First-principles data

ordered Hf₀.₂₅Ti₀.₇₅O₂ (space group Immm, no. 71), (001) biaxial strain, ε = +1.2% | DFT (r2SCAN) | V/N: 11.2 Å^3/atom
Hf1 O2 (space group C2/m, no. 12), (100) biaxial strain, ε = -1.6% | DFT (PBE) | V/N: 14.4 Å^3/atom [measured: unstrained Hf1 O2 (P21/c): volume = 11.53 Å³/atom (diffraction)]
Co3 Ru1 Si8 (space group R3̄m, no. 166), P = 7.5 GPa | SevenNet-0 (machine-learned potential) | V/N: 12.9 Å^3/atom
ordered Ge₁.₅Si₁.₅N₄ (space group C2, no. 5), (010) biaxial strain, ε = +0.75% | MACE-MPA-0 (machine-learned potential) | V/N: 10.8 Å^3/atom
Nb1 Si4 Ti1 (space group Amm2, no. 38) | DFT (PBEsol) | V/N: 14.3 Å^3/atom
Mo1 S1 Te1 (space group R3m, no. 160) | PBE+D3(BJ) | V/N: 20.4 Å^3/atom
Ge4 Ni3 Pt1 (space group Cmmm, no. 65) | PET-OMat-S (machine-learned potential) | V/N: 14.0 Å^3/atom
Ti7V (space group P-6m2), +2% biaxial strain in the (0001) plane | MACE-MPA-0 (machine-learned potential) | V/N: 17.2 Å^3/atom
Ba2ScTaO6 (space group Pmm2), -1% biaxial strain in the (010) plane | MACE-MPA-0 (machine-learned potential) | V/N: 14.3 Å^3/atom
ordered WS₀.₅Se₁.₅ (space group P3m1, no. 156) | GFN1-xTB (tight binding) | V/N: 18.3 Å^3/atom
Hf1 Si1 Ta1 (space group Amm2, no. 38), +3% axial strain in the [010] direction | CHGNet 0.3.0 (machine-learned potential) | V/N: 17.6 Å^3/atom
Pb6SeTe5 (space group C2/m), +2.4% biaxial strain in the (100) plane | PET-OMAD-S (machine-learned potential) | V/N: 33.1 Å^3/atom
ordered CdS₀.₅Te₀.₅ (space group P3m1, no. 156) | DFT (PBEsol) | V/N: 29.3 Å^3/atom
Ru2Rh3Co3 (space group P3m1) | DFT (PBEsol) | V/N: 12.5 Å^3/atom
Al1 In5 N6 (space group P6̄m2, no. 187) | PET-OMat-S+D3(BJ) (machine-learned potential) | V/N: 18.9 Å^3/atom
Ag2Hf2MnF14 (space group C2/m) | PBE+U | V/N: 15.2 Å^3/atom
cubic double perovskite Sr₂MnWO₆ | DFT-LDA (remark: doubtful) | V/N: 11.3 Å^3/atom [measured: Sr2MnWO6 (P21/c): volume = 12.92 Å³/atom (diffraction)]
Si2GeP4 (space group P21/m) | DFT (PBE) | V/N: 22.9 Å^3/atom
Fe2 Ir1 Pd1 (space group P4/mmm, no. 123), (001) biaxial strain, ε = -0.8% | DFT (PBE) | V/N: 13.5 Å^3/atom
Au1 Pd1 (space group R3̄m, no. 166), (0001) biaxial strain, ε = +1.6% | EAM (force field) | V/N: 16.1 Å^3/atom
Ba1 Se3 Ti1 (space group Amm2, no. 38) | MACE-MPA-0 (machine-learned potential) | V/N: 26.6 Å^3/atom
ordered Sn₀.₁₂₅Ge₀.₈₇₅O (space group Cm, no. 8) | r2SCAN+rVV10 | V/N: 15.8 Å^3/atom
CdZn3O4 (space group Cm) | MACE-MPA-0 (machine-learned potential) | V/N: 13.5 Å^3/atom
Cu3Au-type PdCu₃ | PW91 | V/N: 12.7 Å^3/atom [measured: volume = 12.56 Å³/atom (diffraction)]